First-principles data

PBEsol+SOC gives a freestanding sheet of ordered W0.5Mo0.5S2 (isotropic in-plane strain of +2.25%) an ionization potential of 5.75 eV.

PET-MAD-S 1.6 (machine-learned potential) gives BaSb2 in #11 (-3% uniaxial deformation along [010]) an energy relative to the unstrained cell of 4.348 meV/atom and a uniaxial stress, positive in tension of -1.304 GPa.

GGA-PBEsol predicts that RbMnPBr in #9 (remark: not the ground state) has a volume of 27.7 Å³ per atom.

GGA-PBEsol gives Fe3Co3Zn2C2 in #99 ((001)-plane biaxial strain: -2%) a density of states within about 0.2 eV of the Fermi level of 0.708 states/eV per atom, a spin polarisation near the Fermi level of -67.08 %, a largest spin moment on one atom of 1.445 μB, an energy relative to the unstrained cell of 14.54 meV/atom and a mean in-plane stress, positive in tension of -12.12 GPa.

PET-OMat-S (machine-learned potential) predicts that Fe2IrPtNi4 in Pmm2 has a bulk modulus of 120 GPa.

As measured, unstrained Ni0.75Pt0.25 (alloy) has a saturation moment per atom of 0.44 μB. LDA predicts that PtNi3 in Pmmm (+1.6% uniaxial strain along [010]) has a net magnetic moment of 0.54 μB per atom.

LDA gives PdAu2Ag2Sb in P-4m2 (+3% shear strain between [110] and [001]) a density of states within about 0.2 eV of the Fermi level of 0.418 states/eV per atom, an energy relative to the unstrained cell of 1.259 meV/atom and a shear stress of 0.727 GPa.

r²SCAN gives Pb3S2Se in #139 a volume of 27.4 Å³ per atom.

r2SCAN+D3(BJ) predicts that chalcopyrite LiInS2 in I-42d has an elastic constant C33 of 61.37 GPa, an elastic constant C44 of 27.89 GPa, a Poisson's ratio (Hill average) of 0.319, a longitudinal speed of sound in a polycrystal of 4.384 km/s, a transverse speed of sound in a polycrystal of 2.262 km/s and an elastic Debye temperature of 267.5 K.

SevenNet-0 (machine-learned potential) predicts that ordered Ge0.75Si0.25 in #156 ((0001)-plane biaxial strain: -4.5%) has a volume of 21.6 Å³ per atom.

SCAN gives ordered Zr0.8Hf0.2N in #166 (remark: doubtful: it includes the strain energy of another functional's geometry) a formation energy of -2.00 eV per atom.

r2SCAN+D4 predicts that Li3SI in #146 has a formation energy of -1.48 eV per atom.

RPBE predicts that cesium tetrafluoroaluminate in #119 has a theoretical smallest direct gap of 6.540 eV.

In the lab, unstrained LaCuOSe (P4/nmm) shows a volume of 18.19 Å³/atom (diffraction). GGA-PBEsol gives LaCuOSe in P4/nmm (-2% uniaxial strain along [100]) a volume of 17.3 Å³ per atom.

Experimentally, S (Fddd) has a Young's modulus of 19.4 GPa. Experimentally, S (amorphous, glassy) has a shear modulus of 2.1 GPa (273 K). r²SCAN gives sulfur in #152 a shear modulus (Hill average) of 6.65 GPa, a Young's modulus (Hill average) of 16.91 GPa, an elastic constant C11 of 8.61 GPa, an elastic constant C12 of 3.33 GPa and an elastic constant C13 of 6.25 GPa.

revTPSS gives TaNb3N4 in R-3m (at 8 GPa) a volume of 10.4 Å³ per atom.

Measurements on GaP (F-43m) find an electron mass of 0.25 m_e (n-type, cyclotron mass, B along [100], pulsed-field cyclotron resonance). PBE+D4 predicts that wurtzite GaP in P63mc (-0.5% biaxial strain in the (0001) plane) (remark: doubtful) has a mean electron effective mass of 0.32 electron masses.

GGA-PBE predicts that Mn2Cu3In in #36 has a lattice constant a of 4.939 Å, a lattice constant b of 8.977 Å and a lattice constant c of 7.953 Å.

mBJ gives alpha-quartz germanium dioxide ((10-10)-plane biaxial strain: +2%) a mean electron effective mass of 0.56 electron masses.

mBJ predicts that YLuTa2O8 in #5 ((001)-plane biaxial strain: -1.2%) has a theoretical band gap of 5.26 eV.

GGA-PBEsol gives Ag2NiSn in #129 ((110)-plane biaxial strain: +3%) (remark: doubtful) an energy relative to the unstrained cell of 11.75 meV/atom.

GGA-PBE gives Mg3SnSi2N6 in #157 ((11-20)-plane biaxial strain: +1%) a volume of 12.2 Å³ per atom.

LDA predicts that CaZn2N2 in P-3m1 (on the lattice of SrZn2N2) (remark: doubtful: the gap is so narrow that the bands may be inverted) has a mean electron effective mass of 0.05 electron masses.

GGA-PBE gives TaNbW2Si8 in #35 (Cmm2 ordering, 25% unlike pairs) a density of states within about 0.4 eV of the Fermi level of 0.241 states/eV per atom.